| Formula | Symmetry | System | Functional | Remark | Result | experiment |
|---|---|---|---|---|---|---|
| Pt₃Ti₂S₄Se₆ | P3m1 | pressurized to 2 GPa | rev-vdW-DF2 | - | atomic volume 19.6 Å3/atom | - |
| C14H8N2Se3 | Pca21 | at 4 GPa | HSE06+D3 | - | electron effective mass m* 2.18 m_0 | - |
| ScLuH₂Br₄ | P6̄2m | - | HSE06+D3 | - | theoretical E_gap 3.99 eV | - |
| CrNi | P4/mmm | - | RPA@PBEsol | doubtful: it includes the strain energy of another functional's geometry | formation energy from the elements 0.05 eV/atom | - |
| MnB₄ (manganese tetraboride) | Pnnm | uniaxially strained by +0.75% along [100] | AM05 | - | net spin moment 0.10 μ_B/atom | - |
| Se (elemental selenium) | Pm3̄m | - | HISS | - | atomic volume 21.5 Å3/atom | Se (P21/c): volume 28.47 Å³/atom (173 K, diffraction) |
| ScGaN2 | Cm | - | PBEsol | - | formation energy from the elements -1.09 eV/atom | - |
| Ti2Bi | I4/mmm | - | r²SCAN | - | length of lattice vector a 4.143 Å; lattice parameter c 14.30 Å; D_calc 8.245 g/cm^3; average nearest-neighbour interatomic distance 2.920 Å; minimum first-shell distance around Ti 2.915 Å; longest Ti bond length in the first coordination shell 2.968 Å | - |
| C₅H₁₂S₄ | I4̄ | - | r2SCAN+rVV10 | - | electron effective mass m* 1.75 m_0 | - |
| YFeNi4 | F-43m | - | PET-OMat-S (machine-learned potential) | - | bulk modulus 136 GPa | - |
| FeCuMg₂O₃Se | P4/nmm | - | optPBE-vdW | - | theoretical E_gap 0.00 eV | - |
| Sc4NbGa3 | I4/mmm | - | MACE-MPA-0 (machine-learned potential) | - | Hill shear modulus 42.27 GPa; VRH Young's modulus 108.9 GPa; C11 142.4 GPa; C12 35.39 GPa; C13 73.93 GPa; C33 120.5 GPa | - |